{"compound": "PdNbB(010)", "space_group": "Cmcm, no. 63", "method": "RPBE", "RPBE ΔE_ads(*O) [eV]": 0.074}
{"compound": "SnGa2CdN4(102)", "space_group": "I-42m, no. 121", "method": "r2SCAN meta-GGA", "ionization potential (IP) [eV]": 5.3}
{"compound": "ZnGa2GeN4", "space_group": "Pmn21", "method": "HSE06+D3", "calculated electronic band gap [eV]": 3.4, "measured": "ZnGa2GeN4 (alloy, P63mc): band gap 3.02 eV"}
{"compound": "Sr2O2F2", "space_group": "C2/m, no. 12", "method": "r2SCAN+rVV10", "volume [Å^3/atom]": 15}
{"compound": "IrTiZr(001)", "space_group": "Pnma, no. 62", "method": "r2SCAN meta-GGA", "vacuum work function [eV]": 3.4}
{"compound": "stannite Cu2ZnSiTe4", "space_group": "I-42m", "method": "HSE06 hybrid DFT", "calculated electronic band gap [eV]": 1.0, "measured": "band gap 1.47 eV (tetragonal)"}
{"compound": "Zn2BaO3", "space_group": "Immm, no. 71", "method": "r2SCAN+U, scaled to measurement", "r²SCAN+U emission energy Eem of Mn²⁺ [eV]": 1.65}
{"compound": "MnP-type RhSi", "method": "r2SCAN meta-GGA", "ρ [g/cm3]": 7.96, "formation energy with respect to competing phases [meV per atom]": -49, "atomization energy per atom [eV per atom]": 5.90, "total density of states (TDOS) at EF [per eV per atom]": 0.27, "measured": "density 8.071 g/cm³ (MnP type, X-ray density)"}
{"compound": "ZnBeTa(013)", "space_group": "Imma, no. 74", "method": "r2SCAN meta-GGA", "vacuum work function [eV]": 4.3}
{"compound": "Ba5Sc6O14", "space_group": "Cmc21", "system": "interstitial Cl", "method": "r2SCAN, against HSE06's band edges", "EA − EV [eV]": 1.27, "depth of the deepest CTL from the closest band edge [eV]": 1.27}
{"compound": "Cs2Ag12Te7", "space_group": "P-3", "method": "G0W0 from r2SCAN (with r2SCAN's spin-orbit coupling added)", "minimum vertical band gap from one-shot GW with spin-orbit coupling [eV]": 0.91, "calculated offset of the smallest direct gap above the band gap in G0W0 with SOC [eV]": 0.00}
{"compound": "Ga2Mg2BaN4", "space_group": "Cm, no. 8", "method": "r2SCAN+rVV10", "modulus of elasticity in shear [GPa]": 83, "Young's modulus [GPa]": 206}
{"compound": "Cu16Fe8GeSi7Se32", "space_group": "C2", "method": "r2SCAN meta-GGA", "volume [Å^3/atom]": 21}
{"compound": "Gd2CaTe4", "space_group": "P2/m, no. 10", "method": "r2SCAN+rVV10", "ρ [g/cm3]": 5.91, "formation energy with respect to competing phases [meV per atom]": 20, "atomization energy per atom [eV per atom]": 4.68}
{"compound": "monoclinic Y2O3", "space_group": "C2/m, no. 12", "method": "r2SCAN+rVV10", "crystal elongation from the Wulff construction": 1.04, "Wulff shape flatness": 1.23, "percentage of total facet area from the dominant form in the equilibrium morphology [%]": 26, "mean specific surface energy of the Wulff polyhedron [J/m^2]": 1.29, "nanoparticle formation energy (size 5 nm) [eV per atom]": -3.752, "particle sphericity from the Wulff construction": 0.889, "measured": "mean surface energy 2.78 J/m² (monoclinic, surface enthalpy)"}
{"compound": "V4Ge2C(11-20)", "space_group": "P-62m, no. 189", "method": "PET-MAD, on structures that it relaxed and DFT didn't", "remark": "on the VGe side of (11−20), with the saddle 1.18 eV below the gas", "MLIP activation barrier Ea for H2O dissociation from the gas phase at MLIP-optimized geometries [eV]": 0.00}
{"compound": "AlB2-type Zn2Sc", "system": "elements: metals", "method": "r2SCAN meta-GGA", "minimum anti-site pair energy [eV]": 2.31}
{"compound": "realgar (As4S4)", "space_group": "P21/c", "system": "interstitial Cl", "method": "the study of a defect in DD-RSH-CAM (with r2SCAN+rVV10's lattice and size correction)", "donor ionisation energy EC − ED calculated with DD-RSH-CAM [eV]": 1.94, "defect acceptor level above the VBM (DD-RSH-CAM) [eV]": 1.14, "deepest defect level from the nearest band edge (DD-RSH-CAM) [eV]": 1.14}
{"compound": "Ag4Lu", "space_group": "I4/m, no. 87", "method": "r2SCAN meta-GGA", "net magnetic moment μ [μB/atom]": 0.0}
{"compound": "ZrAu3", "space_group": "Pmmn", "method": "DFT (PBEsol)", "net magnetic moment μ [μB/atom]": 0.0}
{"compound": "Ni2NdGe2(001)", "space_group": "I4/mmm, no. 139", "method": "r2SCAN meta-GGA", "E_ads(S) from r2SCAN [eV]": -3.04}
{"compound": "Zr5Te4(110)", "space_group": "I4/m, no. 87", "method": "RPBE", "remark": "on (110), next to Zr", "dissociative adsorption barrier of gas-phase NH3 (RPBE) [eV]": 0.78, "activation barrier Ea for NH3(ads) dissociation calculated with the RPBE functional [eV]": 1.44, "ETS for NH3 dissociation in RPBE [eV]": 0.778, "E_ads(dissociated NH3, adjacent fragments, RPBE) [eV]": -0.33}
{"compound": "InWTi2(110)", "space_group": "Fm-3m, no. 225", "system": "slab: large", "method": "RPBE", "RPBE ΔE_ads(*H) [eV]": -1.00, "RPBE ΔE_ads(*Cl) [eV]": -2.15, "ΔE_H* − ΔE_Cl* (RPBE) [eV]": 1.15}
{"compound": "Ni12Tm2As7(21-31)", "space_group": "P-6, no. 174", "system": "spin polarisation off", "method": "r2SCAN meta-GGA", "remark": "perhaps lowered by a distortion", "E_surf [J/m^2]": 1.3}